magnesiochromite (MgCr2O4): theory against experiment

Density. Calculations give 4.42 g/cm³ with r²SCAN, 4.43 g/cm³ with HSE06, 4.48 g/cm³ with PBEsol, 4.43 g/cm³ with r²SCAN+U+rVV10, 4.39 g/cm³ with r²SCAN+U, 4.45 g/cm³ with r²SCAN+rVV10 and 4.33 g/cm³ with PBE. Experiment gives 4.43 g/cm³ (spinel, given as specific gravity) and 4.415 g/cm³ (magnesiochromite, X-ray density).

Volume. Calculations give 10.3 Å³/atom with HSE06, 10.3 Å³/atom with PBE0, 10.18 Å³/atom with PBEsol, 10.39 Å³/atom with revTPSS, 10.71 Å³/atom with PBE+U, 10.85 Å³/atom with RPBE, 10.34 Å³/atom with PBE+D3, 10.31 Å³/atom with r²SCAN+U+rVV10, 9.81 Å³/atom with LDA, 10.33 Å³/atom with r²SCAN, 10.26 Å³/atom with SCAN, 10.09 Å³/atom with HSE06+D3, 10.24 Å³/atom with r²SCAN+D3 and 10.54 Å³/atom with PBE. In the lab it is 10.33 Å³/atom (diffraction).

Highest zone-center phonon (calculated without LO-TO splitting). Calculations give 682 cm⁻¹ with r²SCAN+U and 661 cm⁻¹ with PBEsol+U. Measurements give 684 cm⁻¹ (single crystal, Raman).

Lattice constant a. Calculations give 8.317 Å with r²SCANh, 8.34 Å with optB86b-vdW, 8.191 Å with LDA, 8.294 Å with r²SCAN0, 8.348 Å with revTPSS, 8.314 Å with SCAN, 8.469 Å with RPBE, 8.397 Å with LAK, 8.323 Å with PBE0, 8.291 Å with PBEsol, 8.322 Å with vdW-DF-cx, 8.346 Å with r²SCAN+U, 8.323 Å with HSE06 and 8.332 Å with r²SCAN. Measurements give 8.333 Å (picrochromite, spinel, 299 K, X-ray diffraction), 8.328 Å (X-ray powder diffraction), 8.316 Å (spinel) and 8.29 Å (spinel).

Static dielectric constant. Calculations give 8.7 with r²SCAN+U, with HSE06's ε∞ and 9.26 with PBEsol+U. Measurements give 10 (spinel).

Thermal expansion at 300 K. Calculations give 5.8 10⁻⁶/K with PET-OMat, quasi-harmonic to first order, on a structure that the potential relaxed and DFT didn't, by a learned potential, 4.7 10⁻⁶/K with r²SCAN, 4.6 10⁻⁶/K with r²SCAN, quasi-harmonic to first order, 4.8 10⁻⁶/K with r²SCAN+U, quasi-harmonic to first order and 4.8 10⁻⁶/K with r²SCAN+U. Experiment gives 5.5 10⁻⁶/K (295 K, compiled room-temperature measurements).